First-principles data

1. BaZrSnO5 (I-4m2): r2SCAN volume 14.2 Å³/atom
2. W2Be2C3 (P63/mmc): r2SCAN volume 8.8 Å³/atom
3. CdPo (P63mc): r2SCAN volume 38.5 Å³/atom; vs measured: CdPo (F-43m): volume 37.01 Å³/atom (diffraction)
4. Li3Mn4N4 (I-42m): r2SCAN volume 10.1 Å³/atom